Computed values

SnRb₂O₂ (space group #19), -1.5% biaxial strain in the (001) plane, other dimensions held by PBE0@PBE => calculated band gap 3.84 eV
BiAgLi₂ (space group #216), +1.5% uniaxial strain along [001], other dimensions held by WC => calculated band gap 0.00 eV
ordered Mg₀.₇₅Zn₀.₂₅O (space group #221) by PBE+D4 => calculated band gap 2.23 eV
Cu2BaGeO4 (space group P-3m1) by HSE03 => calculated band gap 0.00 eV
dolomite-type Mg₀.₅Cd₀.₅CO₃, +1.8% shear strain between [1-100] and [0001] by HSE06@PBE => calculated band gap 5.34 eV
cadmium hexafluorozirconate (space group #166) by PBE => calculated band gap 4.46 eV
Suzuki-type MgLi₆Cl₈ by HSE06@PBE => calculated band gap 7.56 eV
ZnMg₂O₃ (space group #194) by PBE0 => calculated band gap 4.61 eV
ordered Sn₀.₂₅Ge₀.₇₅ (space group #156), +1.2% uniaxial strain along [0001] by PBEsol+D3 => calculated band gap 0.00 eV
tin dioxide (space group #136), on the lattice of TiO2 by HSE06 => calculated band gap 4.92 eV; vs measured: unstrained SnO2 (P42/mnm): band gap 3.6 eV (bulk)
ordered Mg₀.₅Zn₀.₅O (space group #65), -1.6% biaxial strain in the (001) plane by HSE06@PBE => calculated band gap 3.64 eV; vs measured: Mg0.5Zn0.5O (alloy): band gap 4.5 eV (film)
InMn₃Ti₃Sb (space group #38), +2.4% biaxial strain in the (001) plane by r²SCAN (remark: doubtful) => calculated band gap 0.00 eV
ordered Sn₀.₁₂₅Si₀.₈₇₅ (space group #8) by HSE06@PBE => calculated band gap 0.67 eV
Co₂IrRu (space group #123), on the lattice of TaIrCo2 by PBE => calculated band gap 0.00 eV
ScYB₂O₆ (space group #148), +3% biaxial strain in the (0001) plane, other dimensions held by PBE => calculated band gap 4.20 eV
InTl (space group #166) by r²SCAN => calculated band gap 0.00 eV; vs measured: InTl (phase not stated): band gap 0 eV (a metal, no gap)
SnPtCuAg (space group #216) by LDA => calculated band gap 0.00 eV
Li3Cd (space group Fm-3m) by PBE+D4 => calculated band gap 0.00 eV
Pd3PtSe4S4 (space group P-1) by HSE06 (remark: doubtful: the step to a band edge, which was taken from another method's bands, may not hold here) => calculated band gap 0.57 eV
ordered AlP₀.₅As₀.₂₅Sb₀.₂₅ (space group #8), -3% uniaxial strain along [010] by PBE => calculated band gap 0.46 eV
LuSi₂NbO₈ (space group #119) by RPBE => calculated band gap 2.90 eV
AlBNP (space group #187), +1.5% shear strain between [1-100] and [11-20] by PBE+D3(BJ) => calculated band gap 0.56 eV
InGaAlSb3 (space group Imm2), -2% biaxial strain in the (100) plane by B3LYP => calculated band gap 1.22 eV
Al₅Ni₂ (space group #166), +0.8% biaxial strain in the (0001) plane by LAK => calculated band gap 0.00 eV
ordered CuIn₀.₅Al₀.₅O₂ (space group #44), -1% biaxial strain in the (100) plane by PBE => calculated band gap 0.98 eV
ordered Ga₀.₅Al₀.₅N (space group #156), -0.5% biaxial strain in the (0001) plane by HSE06 => calculated band gap 4.16 eV
chalcopyrite beryllium silicon nitride (space group #122), -1.6% uniaxial strain along [001] by PBE => calculated band gap 3.37 eV
RuTiO₃ (space group #161) by LAK => calculated band gap 0.65 eV
ordered CuGa₀.₅Al₀.₅O₂ (space group #164), +3% biaxial strain in the (0001) plane by PBE => calculated band gap 1.07 eV; vs measured: unstrained CuGa0.5Al0.5O2 (alloy, R-3m): band gap 2.84 eV (optical absorption)
Li7TaO6 (space group R3) by r²SCAN => calculated band gap 4.90 eV
ordered PdTe₀.₅Se₀.₅S, nanosheet, +1% biaxial strain in its plane by PBE0@PBE => calculated band gap 2.46 eV
alumina (space group #58), at 8 GPa by GW (G0W0@PBEsol) => calculated band gap 6.32 eV; vs measured: Al2O3 (phase not stated) at ambient pressure: band gap 8.8 eV (direct)